DFT results

We ran DFT-r2SCAN on GeHfO<sub>4</sub> in P-42<sub>1</sub>m, #113 and found that its volume per atom is 11 Å3/atom. In experiments on GeHfO4 (I41/a), the volume is 10.34 Å³/atom (diffraction).

We ran DFT-PBE on BaAg<sub>2</sub>Se<sub>2</sub> in I4/mmm, #139 ((001) in-plane biaxial strain of +2%) and found that its strain energy is 4.429 meV atom⁻¹ and its average in-plane stress (tensile positive) is 1.440 GPa.

When InBP<sub>2</sub> in P-4m2, #115 ((001) in-plane biaxial strain of +1%) is calculated with DFT-PBEsol, the calculated smallest direct gap is 0.437 eV.

We ran PET-OMat-S (machine-learned potential) on LaNi<sub>2</sub>Si<sub>3</sub> in P6/mmm, #191 and found that its K<sub>0</sub> is 120 GPa.